Simulation summary

- ZnRu2La5 in Fmmm, Ba_{La} (3-fold site), 1/20 substitution: DFT-HSE06 density of states within about 0.4 eV of the Fermi level 0.733 states/eV per atom
- MgCu2SiS4 in Pmn21: DFT-HSE06 calculated widest gap near the Fermi level 3.058 eV, calculated gap between filled and empty levels 3.058 eV; vs experiment: band gap = 3.2 eV (orthorhombic)
- NbNiGe in I4/mmm, (001) surface, 19.3 Å film: DFT-r2SCAN mean distance to the nearest neighbour 2.499 Å, distance between the film's outermost nuclei 16.87 Å, shortest distance between two atoms 2.399 Å
- In2Ag2STe3 in C2: DFT-r2SCAN lattice constant a 13.84 Å, lattice constant b 6.403 Å, lattice constant c 6.323 Å
- ZnMg2SSe2 (100) surface in Cmc21, 12.3-Å-thick slab: DFT-HSE06 calculated smallest direct gap 3.629 eV
- K2RbTeH in P4/mmm: DFT-PBEsol bulk modulus 16 GPa
- MoWNbTa, (110)-oriented slab, with a thickness of about 9 Å: DFT-r2SCAN density of states within about 0.2 eV of the Fermi level 0.811 states/eV per atom
- Ni5Mn2Ge in Pbam, V_{Ni}[0] (site 2 of 3), 32-atom cell, chemical potentials of the pure elements: PET-OMat-S (machine-learned potential) defect formation energy 1.42 eV
- CaH4SeO6 in C2/c, neutral H vacancy (site 1 of 2), 24-atom cell, from the pure elements: DFT-PBEsol defect formation energy 3.44 eV
- orthorhombic SiSe2, Re_{Si}, 1/16 substitution: HSE06+D3(BJ) (remark: doubtful: it includes the strain energy of another functional's geometry) substitution energy 3.05 eV
- CuNiYMg in F-43m, Mg_{Cu}[0], 32-atom cell, chemical potentials of the pure elements: DFT-r2SCAN defect formation energy 0.59 eV
- Hf3S4Te2 in C2/m: HSE06+D3(BJ) (remark: doubtful: the average over energy may be far from the value at the Fermi level itself, and can even change the other way) density of states within about 0.4 eV of the Fermi level 0.082 states/eV per atom
- B-type Y2O3: DFT-HSE06 lattice constant a 13.94 Å, lattice constant b 3.480 Å, lattice constant c 8.593 Å, density 5.487 g/cm³, mean distance to the nearest neighbour 2.228 Å, β of the conventional cell 100.3 °; vs experiment: a = 13.892, b = 3.494, c = 8.614 Å (synchrotron powder XRD, on the paper's own axes), density = 5.43 g/cm³ (monoclinic)
- Ba2MgAu in P4/mmm: DFT-r2SCAN volume 36.5 Å³/atom
- Zn6AuAgIr in Cm: SOGGA (remark: doubtful: it includes the strain energy of another functional's geometry) energy of formation -0.18 eV/atom
- NiCo7 in Fm-3m: MS0 (remark: doubtful: it includes the strain energy of another functional's geometry) energy of mixing from Ni and Co in the Fm-3m structure 3.013 meV/atom